RuPdZnPb (P4mm) | PBEsol | mean atomic volume: 16.0 Å³/atom
brookite (titanium(IV) oxide) | SevenNet-0 (machine-learned potential) | mean atomic volume: 11.1 Å³/atom [measured: volume = 10.72 Å³/atom (diffraction)]
In2GaAlAs4 (Pm), +2% biaxial strain in the (001) plane | PBE | mean atomic volume: 27.2 Å³/atom
Pb3HfTi2O9 (Cmmm) | MACE-MPA-0+D3(BJ) (machine-learned potential) | mean atomic volume: 13.0 Å³/atom
SrPbTi2O6 (P4/mmm) | PBEsol | mean atomic volume: 11.9 Å³/atom
TaRuO4 (Pmn2_1) | PBEsol | mean atomic volume: 11.1 Å³/atom
BiTeCl (P63mc), +2% biaxial strain in the (0001) plane | r2SCAN+rVV10 | mean atomic volume: 33.6 Å³/atom
ordered PtGe0.5Si0.5 (P2_1) | PET-OMat-S (machine-learned potential) | mean atomic volume: 16.7 Å³/atom
hexagonal diamond elemental silicon (P6_3/mmc), uniaxial [0001] strain of +1.6% | PET-OMAD-S (machine-learned potential) | mean atomic volume: 20.2 Å³/atom [measured: unstrained Si (Fd-3m): volume = 20.02 Å³/atom (298 K, diffraction)]
Ca3P2 (tricalcium diphosphide) (P-3m1), uniaxial [11-20] strain of +2% | PBEsol | mean atomic volume: 25.0 Å³/atom
La2PbSnO6 (R-3), +1% biaxial strain in the (0001) plane | PBEsol | mean atomic volume: 16.1 Å³/atom
HfO2 (hafnium(IV) oxide) (P4_2/nmc) | PBE | mean atomic volume: 11.3 Å³/atom [measured: HfO2 (P21/c): volume = 11.53 Å³/atom (diffraction)]
Mg2GeZnO4 (P4mm) | SevenNet-l3i5 (machine-learned potential) | mean atomic volume: 12.3 Å³/atom
ordered Zr0.5Ti0.5Ge (R-3m) | PET-MAD-S 1.6 (machine-learned potential) | mean atomic volume: 18.8 Å³/atom
Ba2SnPbO6 (Fm-3m), (001)-plane biaxial strain: -1% | PBE | mean atomic volume: 15.3 Å³/atom
SnCdSe2 (P4/mmm), uniaxial [001] strain of +1.2% | MS2 | mean atomic volume: 24.7 Å³/atom
hcp metallic silver (P6_3/mmc), (0001)-plane biaxial strain: +0.75% | PBE | mean atomic volume: 18.1 Å³/atom [measured: unstrained Ag (P63/mmc): volume = 17.81 Å³/atom (diffraction)]
GeSi4C (Imm2), +1% uniaxial strain along [001] | GFN1-xTB (tight binding) | mean atomic volume: 18.6 Å³/atom
Bi2WO6 (bismuth tungsten oxide) (Aea2), uniaxial [001] strain of +1.6% | PBEsol | mean atomic volume: 13.9 Å³/atom [measured: unstrained Bi2WO6 (Pca21): volume = 13.53 Å³/atom (296 K, diffraction)]
Ge3Si3N8 (P-6) | LDA | mean atomic volume: 11.3 Å³/atom
Ruddlesden-Popper distrontium stannate (I4/mmm) | SevenNet-0 (machine-learned potential) | mean atomic volume: 15.4 Å³/atom
PtPd3SiGe3 (Pm) | PET-MAD-S 1.6 (machine-learned potential) | mean atomic volume: 15.9 Å³/atom
WMoC (Pnc2), uniaxial [100] strain of +3% | PBEsol | mean atomic volume: 12.4 Å³/atom
ThRh2Si2 (I4/mmm), (100)-plane biaxial strain: +2.4% | r2SCAN+rVV10 | mean atomic volume: 17.4 Å³/atom